DFT results

When rhombohedral ScAlO3 (R32, #155) is calculated with SevenNet-l3i5 (machine-learned potential) (remark: without LO-TO splitting), the highest Γ-point phonon frequency is 670 cm⁻¹.
We ran DFT-PBE on a 2D sheet of InSe (strained +1% along both in-plane axes) (remark: without LO-TO splitting) and found that its highest Γ-point phonon frequency is 212 cm⁻¹.
We ran DFT (r2SCAN) on 3C-SiC (F-43m) (+2% uniaxial strain along [001], other dimensions held) (remark: without LO-TO splitting) and found that its highest Γ-point phonon frequency is 782 cm⁻¹. As measured, unstrained SiC (3C (zinc blende), F-43m) has a highest zone-centre phonon of 797.5 cm⁻¹ (292 K, FTIR reflectance).
When hexagonal MgTiInC (P-6m2, #187) is calculated with SevenNet-l3i5 (machine-learned potential) (remark: without LO-TO splitting), the highest Γ-point phonon frequency is 495 cm⁻¹.
We ran DFT-PBE on tetragonal IrCuAl2 (P4/mmm, #123) (remark: without LO-TO splitting) and found that its highest Γ-point phonon frequency is 379 cm⁻¹.
We ran PET-OMat-S (machine-learned potential) on Ni2InSb (Pmma) (remark: without LO-TO splitting) and found that its highest Γ-point phonon frequency is 254 cm⁻¹.
We ran SevenNet-l3i5 (machine-learned potential) on trigonal LaLuO3 (P3m1, #156) (remark: without LO-TO splitting) and found that its highest Γ-point phonon frequency is 508 cm⁻¹.
We ran GFN1-xTB (tight binding) on 4H-Ge (+3.38% shear, axes [1-100] and [0001]) (remark: without LO-TO splitting) and found that its highest Γ-point phonon frequency is 231 cm⁻¹. In experiments on unstrained Ge (diamond, Fd-3m), the highest zone-centre phonon is 300.7 cm⁻¹ (single crystal, 298 K, Raman scattering).
When tetragonal Ba2PbWO6 (I4/m, #87) is calculated with MACE-MPA-0 (machine-learned potential) (remark: without LO-TO splitting), the highest Γ-point phonon frequency is 746 cm⁻¹.
We ran DFT-PBEsol on Hf2AlC MAX phase (remark: without LO-TO splitting) and found that its highest Γ-point phonon frequency is 618 cm⁻¹.
When Ru5Co4Ni (P4/mmm) is calculated with MACE-MPA-0 (machine-learned potential) (remark: without LO-TO splitting), the highest Γ-point phonon frequency is 212 cm⁻¹.
When rhombohedral TaNb4N5 (R-3m, #166) is calculated with PET-OMat-S (machine-learned potential) (remark: without LO-TO splitting), the highest Γ-point phonon frequency is 520 cm⁻¹.